First-principles data

rev-vdW-DF2 run on ordered ScTe2.5S0.5 (space group No. 8) (remark: doubtful) finished: density of states within about 0.4 eV of the Fermi level = 0.305 states/eV per atom
PBEsol+D3 run on chalcopyrite CuGaSe2(110) surface (space group No. 122), thickness t = 7.9 Å finished: electron affinity = 3.86 eV; vs measured: CuGaSe2 (I-42d): electron affinity 4 eV
evGW0@r²SCAN run on LiNbO3-type ZnGeO3 (space group R3c), Rh substituting for Ge, 1 in 8 finished: calculated gap between filled and empty levels = 1.597 eV
HSE06 run on MoIr3 (space group P63/mmc), Ni substituting for Ir, 1 in 18 finished: density of states within about 0.4 eV of the Fermi level = 0.506 states/eV per atom
SCAN+rVV10 run on Ba3Sc2Cu2O5S2 (space group I4/mmm), Pd substituting for Cu, 1 in 4 (remark: doubtful: the moment doesn't fit the electron count, so bands are partly filled on this k-mesh) finished: net spin moment of the cell = 0.750 μB, largest spin moment on one atom = 0.235 μB
LDA run on V3P (space group No. 223) finished: density of states within about 0.4 eV of the Fermi level = 0.822 states/eV per atom
r²SCAN run on Ca2RuRhO6 (space group C2/m), (110) surface, 8.9 Å film finished: net magnetic moment = 0.11 μB/atom
HSE06 run on LaCuGa (space group P31m), Pt substituting for Cu (next to 3 Ga and 6 La), 1 in 18 finished: substitution energy = -2.28 eV
vdW-DF-C09 run on Sc4Zn3Al (space group No. 166), neutral Sc vacancy (14-fold site), 32-atom cell, μi = μi(pure element) (remark: doubtful: it includes the strain energy of another functional's geometry) finished: formation energy = 2.70 eV
HSE06 run on Ir4Pt4Cu5Ni (space group No. 1) (remark: doubtful: it includes the strain energy of another functional's geometry) finished: formation energy = 0.04 eV/atom
r²SCAN+D3(BJ) run on Pd3Se4 (space group No. 166), P on the Se site (site 1 of 2), substitution level 1/16 finished: substitution energy = 0.76 eV
optPBE-vdW run on corundum-type In2S3 finished: volume = 23.2 Å³/atom; vs measured: volume 21.83 Å³/atom (diffraction)
r²SCAN run on WMo2S6, 2D sheet finished: ionization energy = 6.05 eV
vdW-DF2 run on Zr3V3C (space group No. 227), B on the C site, substitution level 1/4 finished: density of states within about 0.4 eV of the Fermi level = 1.280 states/eV per atom
r²SCAN run on InGaAl2N4 (space group No. 82), neutral In-on-Ga antisite, 32 atoms/cell finished: mean outward shift of the defect site's first shell of neighbours = 0.142 Å, largest shift of a host atom = 0.144 Å
sX-LDA run on Ba2AuSb, (110) film, about 12 Å thick (on the ordered crystal's own axes), with Bi for the outermost Sb finished: ionization energy = 3.17 eV
vdW-DF-C09 run on rhombohedral BaBiO3 (space group No. 148), Se on the Bi site (site 2 of 2), substitution level 1/6 (remark: doubtful: it includes the strain energy of another functional's geometry) finished: substitution energy = 1.89 eV
r²SCAN run on ZrNbTe4 (space group No. 164), neutral H interstitial, 24 atoms/cell finished: density of states within about 0.4 eV of the Fermi level = 0.418 states/eV per atom
r²SCAN run on Nb5MoC3N3 (space group No. 156), neutral N vacancy (site 3 of 3), 48 atoms/cell finished: density of states within about 0.4 eV of the Fermi level = 0.367 states/eV per atom
LDA run on IrPt8(001) surface (space group No. 139), thickness t = 7.8 Å finished: density of states within about 0.2 eV of the Fermi level = 1.708 states/eV per atom
vdW-DF-C09 run on LaScI2Br2 (space group No. 6) finished: density of states within about 0.4 eV of the Fermi level = 0.680 states/eV per atom, energy of mixing from ScIBr and LaIBr in the P21/m structure = 22.12 meV/atom
LDA run on cubic perovskite SrSiO3, Ir on the Si site, 12.5% Ir doping finished: calculated widest gap near the Fermi level = 2.147 eV, calculated gap between filled and empty levels = 0.000 eV
GGA-PBEsol run on SrRhF6 (space group No. 166), neutral F interstitial, 24-atom cell, μi = μi(pure element) finished: formation energy = 0.63 eV
HSEsol run on Pd2AuCu2, film, in (001) orientation,, t_film ≈ 9 Å, surface ∥ parent {110}_tet finished: work function = 4.76 eV